DFT results

Calculations on Ca6AuIn [C2/m] with WC yield a calculated bandgap energy of 0.00 eV.
Calculations on Na2TaNbO6 [Pmm2] with r²SCAN yield a length of lattice vector a of 3.929 angstrom, a b-axis length of 5.589 angstrom, a lattice constant c of 5.636 angstrom, a ρ of 5.579 g/cm^3 and a mean NN distance of 2.033 angstrom.
Calculations on tetragonal LaNbO4 (-1% (001) biaxial strain) with GGA-PBE yield an average volume per atom of 14.2 Å3/atom. Measurements on unstrained LaNbO4 (C2/c) find a volume of 13.85 Å³/atom (diffraction).
With GGA-PBE, we obtain for SnGe3 [P-4m2] (+2% (100) biaxial strain) a lattice constant c of 6.132 angstrom, a ρ of 5.037 g/cm^3, a mean NN distance of 2.588 angstrom, a smallest first-neighbour distance of tin of 2.677 angstrom, a longest Sn–neighbour distance in the first coordination sphere of 2.693 angstrom and an out-of-plane strain normal to (100) of -0.986 %.
With LDA, we obtain for NbWO4 [Cmmm] (-2.4% (100) biaxial strain) a longest W–neighbour distance in the first coordination sphere of 1.987 angstrom and an out-of-plane strain normal to (100) of 0.766 %.
Calculations on Co3Rh [R-3m] with GGA-PBE yield an average volume per atom of 12.0 Å3/atom.
With PW91, we obtain for MgCdZn2Te4 [Cm] (remark: doubtful: it includes the strain energy of another functional's geometry) an E_form of -0.55 eV/atom.
Calculations on CuGeP2 [I-42d] with GGA-PBE yield an average volume per atom of 19.3 Å3/atom.
With optB88-vdW, we obtain for Na4Br3Cl [Pm-3m] an average volume per atom of 25.7 Å3/atom.
With r2SCAN+rVV10, we obtain for Cd2SSe [R3m] (R3m atomic arrangement with 12% mixed pairs) (remark: doubtful: it includes the strain energy of another functional's geometry) an energy measured from that of the R3m ordering with an unlike-pair fraction of 25% of -0.166 meV atom⁻¹.
Calculations on Hf [Im-3m] with PBE+SOC (remark: doubtful: it includes the strain energy of another functional's geometry) yield a ΔE vs. HCP of 181.7 meV atom⁻¹.
With HSE03, we obtain for HfPtS4 [P2/m] (-0.75% (100) biaxial strain) a calculated bandgap energy of 1.21 eV.